{"compound": "alpha-Sn", "space_group": "Fd-3m", "system": "at 1 GPa", "method": "PET-MAD-S 1.6 (machine-learned potential)", "volume per atom [Å^3/atom]": 34.8, "experiment": "Sn (Fd-3m) at ambient pressure: volume = 34.19 Å³/atom (diffraction)"}
{"compound": "Ba1 O6 Ru2 Sr1", "space_group": "P4/mmm", "system": "under biaxial strain of -1.5% in the (001) plane", "method": "SevenNet-l3i5 (machine-learned potential)", "strain energy Es [meV/atom]": 5.009, "average in-plane stress (tensile positive) [GPa]": -4.133}
{"compound": "Au2 Cu1 Ge3", "space_group": "P3̄m1", "system": "under biaxial strain of +1.5% in the (0001) plane", "method": "r2SCAN+D3(BJ)", "theoretical energy band gap [eV]": 0.00}
{"compound": "trigonal Li₂ZrF₆", "system": "under biaxial strain of -1% in the (0001) plane", "method": "RPBE", "remark": "doubtful", "electron effective mass [m0]": 4.93}
{"compound": "SnSi4C3Ge2", "space_group": "R3m", "system": "at 8 GPa", "method": "WC", "theoretical energy band gap [eV]": 0.00}
{"compound": "Hf1 I2 P2 Si1", "space_group": "Pm", "system": "at 0.5 GPa", "method": "rev-vdW-DF2", "volume per atom [Å^3/atom]": 27.2}
{"compound": "Bi1 K1 O2", "space_group": "R3̄m", "method": "MACE-MPA-0 (machine-learned potential)", "formation energy per atom [eV atom⁻¹]": -1.47}
{"compound": "Br2 Mn1 P2 W1", "space_group": "P6̄m2", "method": "PBE", "net magnetization [Bohr magnetons per atom]": 0.82}
{"compound": "Au2 Ge1 S3", "space_group": "Imm2", "method": "r2SCAN", "remark": "doubtful: it relaxed to a cell whose proportions differ from the given one's by over 8%", "formation energy per atom [eV atom⁻¹]": -0.07}
{"compound": "ordered In₀.₂₅Ga₀.₇₅P", "space_group": "P3m1", "method": "MACE-MPA-0 (machine-learned potential)", "volume per atom [Å^3/atom]": 22.4}
{"compound": "As1 Cl1 Cu1 Ga1", "system": "2D form", "method": "LDA (VWN)", "average DOS within approximately ±0.2 eV of the Fermi level [states/eV per atom]": 0.542}
{"compound": "Ge1 N8 Si4 Zr1", "space_group": "I4̄", "system": "under biaxial strain of -0.8% in the (001) plane", "method": "r2SCAN", "unit-cell parameter a [angstrom]": 6.698, "lattice constant c [angstrom]": 6.686, "crystallographic density Dx [g/cm³]": 4.299, "average nearest-neighbor distance [angstrom]": 1.762, "shortest Ge–neighbor distance in the first coordination shell [angstrom]": 1.896, "first-shell Ge bond distance (max.) [angstrom]": 1.896}
{"compound": "Mo1 S2 Se2 W1", "space_group": "Pm", "system": "under biaxial strain of +1% in the (001) plane", "method": "rev-vdW-DF2", "hole effective mass (harmonic mean over directions) [m0]": 0.729}
{"compound": "Au2 Pb1", "space_group": "Fd3̄m", "system": "under biaxial strain of -0.8% in the (001) plane", "method": "PET-OMAD-S (machine-learned potential)", "remark": "without LO-TO splitting", "highest optical phonon frequency at Γ [cm-1]": 178}
{"compound": "H2 Na1 O2 Rb1", "space_group": "Pm", "system": "[001] axis strained uniaxially by -1%", "method": "PBE", "strain energy Es [meV/atom]": 0.145, "uniaxial normal stress (compression negative) [GPa]": -0.226}
{"compound": "CoSe", "space_group": "P63/mmc", "method": "PET-OMat-S (machine-learned potential)", "volume per atom [Å^3/atom]": 14.7, "experiment": "volume = 15.12 Å³/atom (diffraction)"}
{"compound": "H2 Na2 O1 Te1", "space_group": "Pm", "system": "[010] axis strained uniaxially by -2%", "method": "PBEsol", "unit-cell parameter a [angstrom]": 4.582, "length of lattice vector b [angstrom]": 4.589, "lattice constant c [angstrom]": 4.987, "crystallographic density Dx [g/cm³]": 3.034, "average nearest-neighbor distance [angstrom]": 1.661, "shortest Na–neighbor distance in the first coordination shell [angstrom]": 2.315}
{"compound": "Al2Se3", "space_group": "R-3c", "method": "PBEsol", "volume per atom [Å^3/atom]": 20.4, "experiment": "Al2Se3 (Cc): volume = 24.63 Å³/atom (diffraction)"}
{"compound": "ordered Si₀.₅Ge₀.₅", "space_group": "P6̄m2", "system": "[112̄0] axis strained uniaxially by +2%", "method": "PBEsol", "unit-cell parameter a [angstrom]": 3.907, "lattice constant c [angstrom]": 6.427, "crystallographic density Dx [g/cm³]": 3.889, "average nearest-neighbor distance [angstrom]": 2.380, "shortest Si–neighbor distance in the first coordination shell [angstrom]": 2.365, "first-shell Si bond distance (max.) [angstrom]": 2.412}
{"compound": "ordered Cd₁.₅Hg₁.₅P₂", "space_group": "P4̄2m", "method": "PBE", "crystallographic density Dx [g/cm³]": 6.997, "average nearest-neighbor distance [angstrom]": 2.728, "unit-cell parameter a [angstrom]": 6.347, "lattice constant c [angstrom]": 6.261, "average of the 4 shortest interatomic distances from the Hg site [angstrom]": 2.757}
{"compound": "TiAl", "space_group": "P-6m2", "system": "-3% biaxial strain in the (0001) plane", "method": "PBE", "average DOS within approximately ±0.2 eV of the Fermi level [states/eV per atom]": 1.079, "mean Fermi speed [10⁵ m/s]": 3.190, "strain energy Es [meV/atom]": 19.57, "average in-plane stress (tensile positive) [GPa]": -7.005}
{"compound": "CsNiCl3", "space_group": "P63/mmc", "method": "r2SCAN", "volume per atom [Å^3/atom]": 26.7, "experiment": "volume = 25.93 Å³/atom (100 K, diffraction)"}
{"compound": "ordered NbAs₀.₅P₀.₅", "space_group": "Imm2", "system": "under biaxial strain of -1% in the (001) plane", "method": "PET-OMAD-S (machine-learned potential)", "strain energy Es [meV/atom]": 2.991, "average in-plane stress (tensile positive) [GPa]": -2.917}
{"compound": "ordered Sn₀.₂₅Ge₀.₁₂₅Si₀.₆₂₅", "space_group": "Cm", "method": "GFN1-xTB (tight binding)", "lowest Γ-point phonon frequency excluding acoustic modes (imaginary reported as negative) [cm-1]": 21.14}
{"compound": "half-Heusler MnPtSb", "method": "PBEsol", "volume per atom [Å^3/atom]": 19.3, "experiment": "volume = 19.86 Å³/atom (diffraction)"}
{"compound": "ScCu2GaO4", "space_group": "P-3m1", "system": "-3% biaxial strain in the (0001) plane", "method": "r2SCAN", "electron effective mass [m0]": 0.50}
{"compound": "In2Ga4As5Sb", "space_group": "P3m1", "system": "+2% uniaxial strain along [11-20]", "method": "PBEsol", "theoretical energy band gap [eV]": 0.00}
{"compound": "Pt2SSe3", "space_group": "P2/m", "system": "-1.5% uniaxial strain along [010]", "method": "optB88-vdW", "theoretical energy band gap [eV]": 0.00}
{"compound": "rocksalt BaTe", "space_group": "Fm3̄m", "method": "rSCAN", "G_Hill [GPa]": 18.03, "polycrystalline Young's modulus (Hill) [GPa]": 45.11, "elastic constant C11 [GPa]": 72.14, "elastic constant C12 [GPa]": 9.17, "elastic constant C44 [GPa]": 12.20}
{"compound": "Co1 Mn1 Ni1 Pt1", "space_group": "Pmmm", "method": "PBE", "volume per atom [Å^3/atom]": 12.7}
{"compound": "Al1 Os2 W1", "space_group": "Fm3̄m", "method": "PBEsol", "formation energy per atom [eV atom⁻¹]": -0.13}
{"compound": "GeBi2P2I2", "space_group": "R-3m", "system": "on the lattice of GeBi2As2I2", "method": "rev-vdW-DF2", "average nearest-neighbor distance [angstrom]": 2.963, "average of the 6 shortest interatomic distances from the P site [angstrom]": 2.842}